Computed values

Task: estimate the PBE+U result for CoNa2O7V2 (space group P-421m, no. 113).
Answer: cell length a 8.389 Å and unit-cell parameter c 5.206 Å

Q: What does rVV10 give for BiGeS7Sb3 (space group P3m1, no. 156)?
A: The cell length a is 3.983 Å, the unit-cell parameter c is 21.67 Å, the mass per unit volume is 4.861 g/cm^3 and the avg. NN distance rNN is 2.751 Å.

Task: estimate the PBE+D3(BJ) result for ordered W0.5Mo0.5S1.75Se0.25 (space group P3m1, no. 156) ((0001) in-plane biaxial strain of +2%).
Answer: cell length a 3.230 Å, unit-cell parameter c 24.20 Å, mass per unit volume 6.556 g/cm^3, avg. NN distance rNN 2.428 Å, minimum first-shell distance around Se 2.534 Å and maximum first-shell Se–neighbour separation r_max 2.534 Å

Q: What does PBE+D3(BJ) give for Nb2O5 (space group P21/m, no. 11) ([100] axis strained uniaxially by -1.2%)?
A: The cell length a is 6.606 Å, the cell parameter along the b axis is 3.814 Å, the unit-cell parameter c is 7.079 Å, the mass per unit volume is 4.949 g/cm^3, the avg. NN distance rNN is 1.844 Å and the minimum first-shell distance around O is 1.716 Å.
As measured, unstrained Nb2O5 (phase not stated) has a density of 4.47 g/cm³ (theoretical (fully dense)).

Q: What does PBEsol give for ordered Sn0.3125Ge0.6875 (space group Pmm2, no. 25) ((010) in-plane biaxial strain of -0.75%)?
A: The cell length a is 4.176 Å, the cell parameter along the b axis is 16.93 Å, the unit-cell parameter c is 5.909 Å, the mass per unit volume is 5.533 g/cm^3, the avg. NN distance rNN is 2.508 Å and the minimum first-shell distance around Sn is 2.614 Å.

Q: What does PBEsol give for AsNiRh (space group P4/nmm, no. 129)?
A: The cell length a is 3.558 Å, the unit-cell parameter c is 6.112 Å, the mass per unit volume is 10.15 g/cm^3 and the avg. NN distance rNN is 2.356 Å.
As measured, AsNiRh (P4/nmm) has a = 3.55, c = 6.157 Å (zaccariniite, Cu2Sb type) and a density of 10.09 g/cm³ (zaccariniite, Cu2Sb type, synthetic, directly measured).

Q: What does PBE give for C4TaTiV2 (space group P2/c, no. 13) ((100) in-plane biaxial strain of +0.75%)?
A: The cell length a is 5.223 Å, the cell parameter along the b axis is 6.119 Å, the unit-cell parameter c is 5.292 Å, the mass per unit volume is 7.898 g/cm^3, the avg. NN distance rNN is 2.117 Å and the minimum first-shell distance around V is 2.090 Å.

Q: What does PBE give for NiV2 (space group Fm-3m, no. 225) (at p = 6 GPa)?
A: The cell length a is 5.521 Å, the mass per unit volume is 6.339 g/cm^3, the avg. NN distance rNN is 2.390 Å, the minimum first-shell distance around V is 2.390 Å, the maximum first-shell V–neighbour separation r_max is 2.390 Å and the volume strain εV is -3.485 %.

Q: What does PBEsol give for HfO6Sc2Sr (space group Imm2, no. 44)?
A: The cell length a is 5.753 Å, the cell parameter along the b axis is 7.933 Å, the unit-cell parameter c is 5.477 Å, the mass per unit volume is 6.006 g/cm^3, the avg. NN distance rNN is 2.062 Å and the minimum first-shell distance around Hf is 2.012 Å.

Q: What does PBEsol give for Ca3O6W (space group R-3, no. 148)?
A: The cell length a is 9.335 Å, the unit-cell parameter c is 10.95 Å, the mass per unit volume is 4.824 g/cm^3, the avg. NN distance rNN is 2.040 Å, the minimum first-shell distance around O is 1.932 Å and the maximum first-shell O–neighbour separation r_max is 1.939 Å.

Q: What does PBE+D3(BJ) give for HfSSe (space group P3m1) (+1% biaxial strain in the (0001) plane)?
A: The cell length a is 3.696 Å, the unit-cell parameter c is 5.889 Å, the mass per unit volume is 6.901 g/cm^3, the avg. NN distance rNN is 2.591 Å, the minimum first-shell distance around Hf is 2.547 Å and the maximum first-shell Hf–neighbour separation r_max is 2.679 Å.

Q: What does PBE+D3(BJ) give for Bi2Te3 (space group R-3m, no. 166)?
A: The cell length a is 4.387 Å, the unit-cell parameter c is 30.28 Å, the mass per unit volume is 7.904 g/cm^3 and the avg. NN distance rNN is 3.104 Å.
Measurements on Bi2Te3 (R-3m) find a = 4.37, c = 30.42 Å (C33) and a density of 7.5 g/cm³ (solid at its melting point).

Q: What does PBEsol give for FeO3Sc (space group R32, no. 155) (at p = 4 GPa)?
A: The cell length a is 5.095 Å, the unit-cell parameter c is 13.93 Å, the mass per unit volume is 4.734 g/cm^3, the avg. NN distance rNN is 1.964 Å and the mean distance d_avg of the 6 nearest atoms from the Sc site is 2.096 Å.

Task: estimate the PBEsol result for ordered Sr0.5Ca0.5RuO3 (space group I-42m, no. 121) (at p = 12 GPa).
Answer: cell length a 5.311 Å, unit-cell parameter c 7.729 Å, mass per unit volume 6.487 g/cm^3 and avg. NN distance rNN 2.026 Å

Q: What does LDA give for ordered NiSi0.25Ge0.75 (space group Pmn21, no. 31)?
A: The cell length a is 3.365 Å, the cell parameter along the b axis is 10.49 Å, the unit-cell parameter c is 5.637 Å, the mass per unit volume is 8.024 g/cm^3, the avg. NN distance rNN is 2.286 Å and the minimum first-shell distance around Ni is 2.240 Å.

Task: estimate the PBEsol result for Cd2HfO6Sn (space group I4mm, no. 107) (at p = 6 GPa).
Answer: cell length a 5.664 Å, unit-cell parameter c 8.133 Å, mass per unit volume 7.867 g/cm^3, avg. NN distance rNN 2.062 Å and mean distance d_avg of the 4 nearest atoms from the Cd site 2.371 Å

Q: What does r2SCAN give for PbTi3 (space group P63/mmc, no. 194) ((0001) in-plane biaxial strain of +1.2%)?
A: The cell length a is 6.027 Å, the unit-cell parameter c is 4.762 Å, the mass per unit volume is 7.776 g/cm^3, the avg. NN distance rNN is 2.930 Å, the minimum first-shell distance around Ti is 2.913 Å and the maximum first-shell Ti–neighbour separation r_max is 3.115 Å.

Q: What does PBEsol give for CoNi2Si6 (space group Immm, no. 71) ((001) in-plane biaxial strain of +0.75%)?
A: The cell length a is 3.812 Å, the cell parameter along the b axis is 5.372 Å, the unit-cell parameter c is 11.29 Å, the mass per unit volume is 4.953 g/cm^3, the avg. NN distance rNN is 2.307 Å and the minimum first-shell distance around Ni is 2.321 Å.

Q: What does PBE+U give for CaCoF7Li2 (space group Ima2, no. 46)?
A: The cell length a is 10.33 Å, the cell parameter along the b axis is 6.635 Å and the unit-cell parameter c is 7.799 Å.

Q: What does PBE give for Ag4Cd2CS2 (space group P4/mmm) (at 1.5 GPa)?
A: The cell length a is 4.618 Å, the unit-cell parameter c is 7.494 Å, the mass per unit volume is 7.611 g/cm^3, the avg. NN distance rNN is 2.491 Å and the d_avg (Ag site to first-shell neighbours) is 2.963 Å.

Task: estimate the PBEsol result for Co6NbTi (space group P-6m2, no. 187).
Answer: cell length a 5.058 Å, unit-cell parameter c 4.064 Å, mass per unit volume 9.117 g/cm^3, avg. NN distance rNN 2.438 Å, minimum first-shell distance around Ti 2.530 Å and maximum first-shell Ti–neighbour separation r_max 2.538 Å

Task: estimate the PBEsol result for LaSb5O12 (space group R-3m) (+1.5% biaxial strain in the (0001) plane).
Answer: cell length a 7.419 Å, unit-cell parameter c 16.30 Å, mass per unit volume 6.024 g/cm^3, avg. NN distance rNN 2.032 Å, minimum first-shell distance around O 1.985 Å and maximum first-shell O–neighbour separation r_max 2.007 Å
When unstrained LaSb5O12 (R-3m) is measured, a = 7.271, c = 16.467 Å (293 K, diffraction).

Task: estimate the r2SCAN result for Hf4N6NbZr (space group P3m1, no. 156) ((0001) in-plane biaxial strain of -3%).
Answer: cell length a 3.089 Å, unit-cell parameter c 16.09 Å, mass per unit volume 12.27 g/cm^3, avg. NN distance rNN 2.213 Å, minimum first-shell distance around Nb 2.243 Å and maximum first-shell Nb–neighbour separation r_max 2.243 Å

Q: What does LDA give for Al2AsN (space group P4/mmm, no. 123)?
A: The cell length a is 3.370 Å, the unit-cell parameter c is 4.694 Å, the mass per unit volume is 4.451 g/cm^3, the avg. NN distance rNN is 2.347 Å, the minimum first-shell distance around N is 2.347 Å and the maximum first-shell N–neighbour separation r_max is 2.383 Å.

Task: estimate the rev-vdW-DF2 result for Se6SnWZr (space group P3m1, no. 156).
Answer: cell length a 3.672 Å, unit-cell parameter c 18.34 Å, mass per unit volume 6.726 g/cm^3 and avg. NN distance rNN 2.660 Å

Task: estimate the r2SCAN result for ordered Ge0.5Si2.5N4 (space group Pm, no. 6) ((001) in-plane biaxial strain of -2%).
Answer: cell length a 7.509 Å, cell parameter along the b axis 2.876 Å, unit-cell parameter c 7.732 Å, mass per unit volume 3.697 g/cm^3, avg. NN distance rNN 1.724 Å and minimum first-shell distance around N 1.708 Å

Q: What does PBE+U give for CaLaNi2O5 (space group P4/mmm, no. 123)?
A: The cell length a is 3.884 Å and the unit-cell parameter c is 7.662 Å.

Task: estimate the PBE result for β-N4Si3 (space group P63/m, no. 176) ([0001] axis strained uniaxially by +0.8%).
Answer: cell length a 7.650 Å, unit-cell parameter c 2.949 Å, mass per unit volume 3.118 g/cm^3, avg. NN distance rNN 1.744 Å, minimum first-shell distance around N 1.742 Å and maximum first-shell N–neighbour separation r_max 1.754 Å
As measured, unstrained N4Si3 (β, P63/m) has a = 7.607, c = 2.911 Å (ceramic, sintered with BeO and MgO additions, X-ray diffraction). As measured, unstrained N4Si3 (β, hexagonal, P63/m) has a density of 3.19 g/cm³ (theoretical density).

Q: What does PBE give for TiVGe4 (space group F222)?
A: The cell length a is 4.984 Å, the cell parameter along the b axis is 8.554 Å, the unit-cell parameter c is 8.724 Å, the mass per unit volume is 6.954 g/cm^3, the avg. NN distance rNN is 2.608 Å and the minimum first-shell distance around Ti is 2.606 Å.

Q: What does r2SCAN+D3(BJ) give for NbSe4W (space group P-3m1, no. 164) ((0001) in-plane biaxial strain of -2.4%)?
A: The cell length a is 3.294 Å, the unit-cell parameter c is 26.10 Å, the mass per unit volume is 8.022 g/cm^3, the avg. NN distance rNN is 2.546 Å, the minimum first-shell distance around Nb is 2.564 Å and the maximum first-shell Nb–neighbour separation r_max is 2.564 Å.

Task: estimate the PBEsol result for CoFeMn (space group P3m1, no. 156).
Answer: cell length a 2.420 Å, unit-cell parameter c 5.947 Å, mass per unit volume 9.342 g/cm^3, avg. NN distance rNN 2.400 Å, minimum first-shell distance around Fe 2.390 Å and maximum first-shell Fe–neighbour separation r_max 2.455 Å

Task: estimate the PBEsol result for SnSi4C5 (space group I-4) (at 3 GPa).
Answer: cell length a 7.047 Å, unit-cell parameter c 4.473 Å, mass per unit volume 4.352 g/cm^3, avg. NN distance rNN 1.905 Å, minimum first-shell distance around Si 1.876 Å and maximum first-shell Si–neighbour separation r_max 1.909 Å